DFT results

| crystal | space group | functional | calculated energy gap [eV] | experimental value |
|---|---|---|---|---|
| CuAu3I4 | C2/m | hybrid DFT (HSE06) | 2.35 | - |
| trigonal AlF₆LiMg | No. 149 | hybrid DFT (HSE06) | 10.05 | - |
| CuGaSe2 | Pna21 | DFT (r2SCAN) | 0.68 | CuGaSe2 (I-42d): band gap 1.68 eV (bulk) |
| orthorhombic Na₂O₃Si | No. 36 | DD-r²SCANH | 8.41 | - |
| monoclinic CdNa₂O₂ | No. 15 | hybrid DFT (HSE06) | 2.33 | - |
| cubic Cl₄CuLi₃ | No. 215 | hybrid DFT (HSE06) | 4.59 | - |
| tetragonal AgBiOS | No. 129 | hybrid DFT (HSE06) | 1.39 | band gap 1.5 eV (tetragonal ZrSiCuAs type, powder, diffuse reflectance UV-Vis) |
| trigonal As₅LiO₁₂ | No. 162 | hybrid DFT (HSE06) | 4.05 | - |
| rhombohedral B₂BaO₆Zr | No. 148 | hybrid DFT (HSE06) | 6.05 | - |
| rutile GeO₂ | - | hybrid DFT (HSE06) | 3.81 | band gap 4.68 eV (rutile, 10 K, optical absorption) |
| rhombohedral CdI₂ | No. 160 | hybrid DFT (HSE06) | 3.23 | CdI2 (phase not stated): band gap 3.1 eV (bulk) |
| trigonal CsLi₃Te₂ | No. 164 | G0W0 with spin-orbit coupling | 3.80 | - |
| rock salt EuS | - | HSE06+D3 | 0.39 | optical gap 1.64 eV (at an unstated temperature, by optical absorption) |
| orthorhombic LiO₃ | No. 36 | DFT (r2SCAN) | 1.67 | - |
| Ag2RuTaO6 | P21/c | DFT (r2SCAN) | 0.00 | - |
| BaSnN2 | R-3m | hybrid DFT (HSE06) | 1.80 | - |